Computed values

ZrTi4In (Cmmm, #65) | r2SCAN | volume per atom: 18.9 Å³/atom
CsLiUBr6 (P-31c, #163) | r²SCAN+U | volume per atom: 40.7 Å³/atom
Sr12Cu6In (Im-3, #204) | r2SCAN | volume per atom: 35.2 Å³/atom
MgRuGe (Pnma) | r2SCAN | volume per atom: 16.3 Å³/atom
PdAgZn14 (P4/mmm, #123) | r2SCAN | volume per atom: 14.2 Å³/atom
Mg2Pd13 (P-1, #2) | r2SCAN | volume per atom: 15.1 Å³/atom
SrCoAuP (P4/nmm) | r2SCAN | volume per atom: 19.8 Å³/atom
CaScTiPt2 (I-4m2, #119) | r2SCAN | volume per atom: 21.2 Å³/atom
Sc5Mg2Pd2In (P4/mbm) | r2SCAN | volume per atom: 22.4 Å³/atom
Mg3SnTe4 (P2/c, #13) | r²SCAN+rVV10 | volume per atom: 27.7 Å³/atom
MgCo3P8O24 (C2, #5) | r²SCAN+U | volume per atom: 11.9 Å³/atom
LaY2ZrO (P4/mmm) | r2SCAN | volume per atom: 23.8 Å³/atom
C4H6O2N2 (P21/c, #14) | r²SCAN+rVV10 | volume per atom: 7.9 Å³/atom [experiment: volume 8.81 Å³/atom (293 K, diffraction)]
Ba2TcO4 (I4/mmm) | r2SCAN | volume per atom: 15.5 Å³/atom
Zn5Ga (P4/mmm, #123) | r2SCAN | volume per atom: 14.8 Å³/atom
LaPd2Sn2 (C2/m, #12) | r2SCAN | volume per atom: 23.1 Å³/atom
MgAu2Zn6 (C2/m, #12) | r2SCAN | volume per atom: 16.0 Å³/atom
Ca2CuSi2 (C2/m) | r2SCAN | volume per atom: 20.4 Å³/atom
TaPdPt3 (C2/c) | r2SCAN | volume per atom: 15.4 Å³/atom
BaAgScSe3 (Cmcm) | r²SCAN+rVV10 | volume per atom: 25.1 Å³/atom
CaLaBi6 (P4/mmm) | r²SCAN+rVV10 | volume per atom: 30.5 Å³/atom
ScRu2Be2 (P4/mbm, #127) | r2SCAN | volume per atom: 12.3 Å³/atom
MgNiAu2 (I-4m2, #119) | r2SCAN | volume per atom: 15.4 Å³/atom
La2Fe2C3 (C2/m, #12) | r2SCAN | volume per atom: 14.9 Å³/atom